Simulation summary

According to r2SCAN+rVV10, Hf₂WTe₂ (001) in I4/mmm has a work function of 3.9 eV. At the r2SCAN level, the (010) surface of MgZnSb4 in F222 shows a surface energy per unit area of 0.3 J/m^2. According to r2SCAN+rVV10, the (0001) surface of KSnSb in P63mc has a surface energy per unit area of 0.5 J/m^2. According to r2SCAN, MgNiSi (112) in Pnma (ISPIN = 1) has a surface energy per unit area of 1.3 J/m^2. According to r2SCAN+rVV10, Bi2Mo3Te3 in C2/m has a shear modulus G of 12 GPa and an elastic modulus (E) of 32 GPa. According to r2SCAN, Nb2VMoSe6 in P63/mcm has a magnetization M of 0.3 μB per atom. At the r2SCAN level, BaBO3 in Pnma shows an enthalpy of formation of -2.6 eV atom⁻¹. At the r2SCAN+rVV10 level, SnTe₃ (210) in P4/mmm shows a surface energy per unit area of 0.3 J/m^2. According to r2SCAN, Na₄NbO₄ in I4/mmm has a calculated minimum direct band gap of 0.61 eV. At the r2SCAN level, CuMn₃Te₄ in P4̄3m shows a shear modulus G of 11 GPa and an elastic modulus (E) of 30 GPa. According to r2SCAN, MgSn₃Sb₄ in Pm3̄m has a room-temperature resistivity of 50 μΩ-cm. At the r2SCAN level, L12 Cu₃Al in Pm3̄m (spin-orbit: if heavy) shows a r2SCAN resistivity of a square wire of width 8 nm at room temperature, including any spin-orbit correction of 12.7 μΩ-cm. According to r2SCAN, Rh₃Ga₃Ge₄ in Im3̄m has a V/N of 16 Å^3/atom. According to r2SCAN, Hf₆CN (21̄1̄2) in P3̄1c has a work function of 3.9 eV. According to r2SCAN, DyMg2Rh3 in P-3m1 has a calculated density of 8.80 g/cm³ and a DOS at EF of 0.444 per eV per atom. According to r2SCAN, Sc₈O₇N in Fm3̄m has a V/N of 11 Å^3/atom. According to r2SCAN, Sr10Mg5W3Mo2O30 in I4/m has a r2SCAN high-frequency relative permittivity of 4.19. At the r2SCAN level, BiInS₃ in Pnma shows a calculated density of 5.69 g/cm³, an E_hull (compound itself excluded from the hull) of -7 meV/atom and a cohesive energy Ec of 3.31 eV atom⁻¹. At the r2SCAN+rVV10 level, TaV₃O₁₀ (101) in P4/n shows a surface energy per unit area of 0.8 J/m^2. According to r2SCAN, Sr₄TiTa₃O₁₂ (103) in P4/mmm has a surface energy per unit area of 1.3 J/m^2. According to r2SCAN, BaGe₃ in P6₃/mmc has a shear modulus G of 19 GPa and an elastic modulus (E) of 48 GPa. According to r2SCAN+U, NbV₃O₁₀ in P4 has a calculated density of 3.77 g/cm³ and an E_hull (compound itself excluded from the hull) of 13 meV/atom. At the a fit to the RPA's screening (on r2SCAN's bands) level, Sr2ScGaO5 in Ima2 shows a range-separation parameter μ of 1.39 Å⁻¹. According to r2SCAN+U, Ba3NiO4 in R-3 has a V/N of 19 Å^3/atom. At the r2SCAN level, Ga₃Ge₃RuSi₂AsO₈ in R3 shows a magnetization M of 0.0 μB per atom. According to r2SCAN+U, LuCu₂O₄ in C2/c has a largest site-resolved magnetic moment of 0.64 μ_B, a volume magnetization μ0M of 0.00 T and an energy change from FM to the most stable non-FM ordering of -3 meV per magnetic atom. According to BSE on r2SCAN, MgAl(BO₃)(CO₃) in R3 has a boron K-edge XANES linear dichroic signal of 28.50 Mb. At the r2SCAN+rVV10 level, TaAs₂ (tantalum diarsenide) in C2/m shows a V/N of 18 Å^3/atom. According to r2SCAN, KTl₅O₃ in P31m has a magnetization M of 0.0 μB per atom. According to r2SCAN, NiInCr₄S₈ in F4̄3m (remark: without scattering by spins) has a phononic thermal conductivity κph parallel to the crystallographic a axis at room temperature from the BTE at the r2SCAN level of 10.96 W m⁻¹ K⁻¹, a b-axis κl at room temperature obtained by solving the BTE with the r²SCAN functional of 10.96 W m⁻¹ K⁻¹, a lattice thermal conductivity along [001] at room temperature obtained by solving the BTE with r2SCAN force constants of 10.96 W m⁻¹ K⁻¹, a mean κ_lat at room temperature with no phonon–isotope scattering (r2SCAN phonon BTE) of 11.08 W m⁻¹ K⁻¹ and a max. principal κL (300 K, BTE, r2SCAN) of 10.96 W m⁻¹ K⁻¹. According to r2SCAN+U, MnFeF₅ in C2/c has a magnetization M of 0.0 μB per atom. According to PBEsol, Al₂SiO₅ in I4₁/amd has a V/N of 10 Å^3/atom. In the lab, Al2SiO5 (P-1) shows a volume of 9.13 Å³/atom (diffraction).